Computed values

ordered Sc0.5Ga0.5N (No. 156)
functional: PBE
softest optical mode frequency at q = 0 (negative if unstable): 144.5 cm⁻¹

fluorite-type BaCl2
functional: PBE+D3(BJ)
volume per atom: 32.2 Å^3/atom
observed: volume = 32.95 Å³/atom (diffraction)

HfSnS2Se2 (No. 156), +2% (0001) biaxial strain
functional: rev-vdW-DF2
calculated band-gap energy: 0.35 eV

Co3Ag3In2Bi2 (No. 25)
functional: PET-OMat-S (machine-learned potential)
volume per atom: 20.4 Å^3/atom

eta-AuSn4 (Ccce), +0.5% biaxial strain in the (001) plane
functional: PBEsol
volume per atom: 24.9 Å^3/atom
observed: unstrained AuSn4 (Aea2): volume = 24.84 Å³/atom (diffraction)

P2Se3 (P21/c)
functional: PBE+D3
calculated E_g (direct): 1.746 eV

SnGeSiO6 (P2)
functional: r2SCAN+rVV10
calculated band-gap energy: 3.55 eV

rhombohedral BiFeO3, -1.5% (0001) biaxial strain
functional: PBE
remark: not the ground state
total magnetic moment per atom: 0.73 μB per atom
observed: BiFeO3 (perovskite): saturation moment per atom = 0.01 μB (in a saturating field, 5 K, weak ferromagnetism of canted antiferromagnet, epitaxial film, SQUID magnetometry)

Cd3BeZnSeTe4 (No. 21)
functional: rSCAN
harmonic mean of the directional hole effective masses: 0.254 m_0

Hf2Rh3Zn3 (No. 99)
functional: PET-OMAD-S (machine-learned potential)
bulk modulus B: 147 GPa

InGaAlAs3 (No. 8), +0.5% [001] uniaxial strain
functional: PBEsol+D3
effective mass of electrons: 0.05 m_0

cubic perovskite KNiF3 (No. 221), -2.4% [110] uniaxial strain
functional: mBJ
total magnetic moment per atom: 0.00 μB per atom

PbO, sheet, +1.5% biaxial strain in its plane
functional: HSE06@PBE
calculated E_g (direct): 3.531 eV

cubic InAs (No. 216)
functional: PBE
volume per atom: 29.6 Å^3/atom
observed: volume = 27.79 Å³/atom (diffraction)

GaAl2B3N6 (Cm), +1.5% uniaxial strain along [010], other dimensions held
functional: vdW-DF-C09
remark: doubtful
harmonic mean of the directional hole effective masses: 0.792 m_0

VTaC2 (No. 141)
functional: PET-OMat-S (machine-learned potential)
remark: without LO-TO splitting
highest Γ-point phonon frequency: 654 cm⁻¹